{"compound": "MgO", "space_group": "Fm-3m", "method": "HSE06@PBE", "calculated band gap [eV]": 6.52, "expt.": "band gap 7.8 eV"}